Calculated properties

crystal, symmetry, system, method, volume per atom [Å³/atom], expt.
CaYMg2, Fm-3m, -, r2SCAN, 29.3, -
Ca4Mg2N3, P-3m1, -, r2SCAN, 19.4, -
GeF3, P2_1/c, -, r2SCAN, 14.1, -
KLiWO4, P6_3, -, r2SCAN, 17.4, -
cotunnite-type PbBr2, Pnma, -, rev-vdW-DF2, 30.6, volume 30.32 Å³/atom (diffraction)
Mg2Zn2Nb2O9, P-3c1, without spin polarization, r²SCAN+rVV10, 10.7, -
TaBeB, P-6m2, -, PBEsol, 9.8, -
ThTe3, P2_1/m, -, r²SCAN+rVV10, 35.7, -
Pt2CuZn, Fm-3m, -, PBEsol, 13.5, -
ThRhAu, P4/nmm, -, r2SCAN, 21.0, -
CsLiO, I4/mmm, -, r²SCAN+U, 24.2, -
YMgNi, Cmcm, -, r2SCAN, 21.2, -